First-principles data

* SrRuIr2Ga4 in R-3m, no. 166: BEEF-vdW density of electronic states g(E) within roughly 0.4 eV on either side of the Fermi level 0.406 states/eV per atom
* YWN3 in P2_1/m, no. 11: DFT (r2SCAN) calculated largest gap near EF 1.749 eV, calculated occupied-unoccupied gap 1.749 eV
* SrCuMnSe3(010) slab in P2_1/m, no. 11, 3.9 Å thick film: hybrid DFT (HSE06) (remark: doubtful) EA 5.01 eV
* U2Ir2In in P4/mbm: DFT (LDA) density of electronic states g(E) within roughly 0.4 eV on either side of the Fermi level 2.406 states/eV per atom, spin polarization near the Fermi level 15.08 %, largest on-site spin moment 0.359 Bohr magnetons
* HfSn3S5Se3 in Pm, no. 6, atomically thin sheet, number of layers: 2: optB88-vdW EA 5.94 eV
* matlockite-type BaFI in P4/nmm, (100) surface, 6.9 Å film: DFT (r2SCAN) (remark: doubtful: it includes the strain energy of another functional's geometry) surface energy σ 0.39 J m-2
* RbNiInCl6 in P312, no. 149: DFT-PBEsol Voigt–Reuss–Hill shear modulus 8.91 GPa, Hill Young's modulus EH 23.26 GPa, elastic stiffness c11 43.74 GPa, elastic stiffness c12 18.49 GPa, elastic stiffness c13 12.29 GPa, elastic stiffness c33 20.96 GPa
* Ag3AsS4 (silver thioarsenate) in I-42m, no. 121: hybrid DFT (HSE06) unit cell dimension a 5.762 Å, unit cell dimension c 11.14 Å, calculated density 4.730 g/cc, avg. NN distance rNN 2.334 Å, closest atom–atom distance 2.189 Å
* LaAg2Sn in P6_3/mmc, no. 194, Ge_Sn defect, 1-in-8 replacement: DFT-PBEsol energy of substitution 0.56 eV
* NbNi3 in Pmmn, no. 59: DFT (r2SCAN) enthalpy of formation -0.28 eV atom⁻¹; vs measured: formation enthalpy -130 kJ/mol (give or take 0.049, by calorimetry)
* Zn3Ga2Sn3N8 in P-4, no. 81: hybrid DFT (HSE06) calculated largest gap near EF 1.377 eV, calculated occupied-unoccupied gap 1.377 eV
* SrCrF6(11-20) slab in R-3m, no. 166, 3.6 Å thick film: PBEsol+SOC (remark: doubtful: the gap is so narrow that the bands may be crossed or inverted) calculated electronic band gap 0.09 eV
* KNa2LaCl6 in R3, no. 146, La_Na× defect (site 2 of 2), 30-atom host supercell: DFT (r2SCAN) avg. 1NN radial relaxation around the defect (+ outward, − inward) 0.051 Å, largest host-atom relaxation distance 0.196 Å
* Mo2W2Cr9 in R3m, no. 160: hybrid DFT (HSE06) density of electronic states g(E) within roughly 0.4 eV on either side of the Fermi level 0.676 states/eV per atom, energy relative to the composition-weighted average of W4Cr9 and Mo4Cr9 in their R-3m forms -0.582 meV per atom
* HP2-silicon disulfide, Ir_Si defect (site 1 of 3), 1-in-12 replacement: OFR2 calculated occupied-unoccupied gap 0.425 eV
* Co5Pd3(11-20) slab in R3m, no. 160, 6.5 Å thick film: DFT-PBEsol surface energy σ 2.17 J m-2
* PtSe(101) slab in P4_2/m, no. 84, 9.6 Å thick film: TASK ionization potential (IP) 5.33 eV
* Co3Ni in I4/mmm, no. 139: DFT-PBEsol (remark: without LO-TO splitting) highest-frequency Γ mode without LO–TO splitting 265 cm⁻¹
* Cs2MnF5 in P4/mmm, no. 123, Mg_Mn defect, 1-in-4 replacement: DFT-PBEsol (remark: not the ground state) energy of substitution -2.95 eV
* CuHfP2 in P4/nmm, no. 129, Ag_Cu defect, 1-in-8 replacement: vdW-DF3-opt2 density of electronic states g(E) within roughly 0.4 eV on either side of the Fermi level 0.282 states/eV per atom
* LaLuSc2O6 in Imm2, Y substituting for Sc, 1 in 6: hybrid DFT (HSE06) calculated largest gap near EF 5.409 eV, calculated occupied-unoccupied gap 5.409 eV
* TiTaFeCo in F-43m, no. 216: DFT (LDA) density of electronic states g(E) within roughly 0.2 eV on either side of the Fermi level 1.183 states/eV per atom, average vF 2.764 10⁵ m/s, spin polarization near the Fermi level 9.81 %, largest on-site spin moment 0.791 Bohr magnetons
* HfZrS2Se2 in P3m1, no. 156, I_Se defect (site 4 of 4), 1-in-16 replacement: HSE06+D3(BJ) calculated largest gap near EF 1.051 eV, calculated occupied-unoccupied gap 0.000 eV
* TaW3S5Se3 in P1, no. 1, V_S× defect (site 2 of 5), 24-atom host supercell: rev-vdW-DF2 (remark: doubtful: the average over energy may be far from the value at the Fermi level itself, and can even change the other way) density of electronic states g(E) within roughly 0.4 eV on either side of the Fermi level 0.169 states/eV per atom